First-principles data

We ran PET-OMat-S (machine-learned potential) on chalcopyrite copper aluminium ditelluride ((001)-plane biaxial strain: -0.8%) and found that its V/N is 27.8 A^3/atom.
We ran DFT-PBEsol on diindium trisulfide (In2S3) [Pbcn, orthorhombic] and found that its V/N is 21.2 A^3/atom. In experiments on In2S3 (R-3c), the volume is 21.83 Å³/atom (diffraction).
When intermetallic CaLaIrCu [Amm2, orthorhombic] is calculated with AM05, the V/N is 22.8 A^3/atom.
When the magnesium zinc arsenide MgZn2As2 [P-3m1, trigonal] is calculated with PBEsol+D3(BJ), the V/N is 18.0 A^3/atom.
We ran DFT-PBEsol on intermetallic TaIr [Cmcm, orthorhombic] and found that its V/N is 16.1 A^3/atom. As measured, TaIr (Pmma) has a volume of 15.47 Å³/atom (diffraction).
When the potassium silver zirconium selenide KAg3ZrSe4 [P-43m, cubic] (+0.8% strain applied along the [110] axis) is calculated with DFT (LDA), the V/N is 27.9 A^3/atom.
When the palladium nickel germanide PdNiGe [P4/nmm, tetragonal] ((110)-plane biaxial strain: -1.5%) is calculated with DFT-r2SCAN, the V/N is 13.3 A^3/atom.
When Zr3TaC4 [Cmmm] is calculated with SCAN+rVV10, the V/N is 12.4 A^3/atom.